* Cr4 Mg1 O8 in #216, -1% biaxial strain in the (001) plane: PET-OMat-S (machine-learned potential) volume 11.4 A^3/atom
* As1 B3 Ga3 N5 in #156, -0.75% biaxial strain in the (0001) plane: rev-vdW-DF2 volume 10.0 A^3/atom
* Co1 F3 K1 in #123, at 4.5 GPa: r²SCAN volume 12.5 A^3/atom; vs lab value: Co1 F3 K1 (Pm-3m) at ambient pressure: volume 13.49 Å³/atom (diffraction)
* As4 Cd2 K1 Rb1 Y2 in #8, +3% biaxial strain in the (001) plane: PET-OMAD-S+D3(BJ) (machine-learned potential) volume 26.0 A^3/atom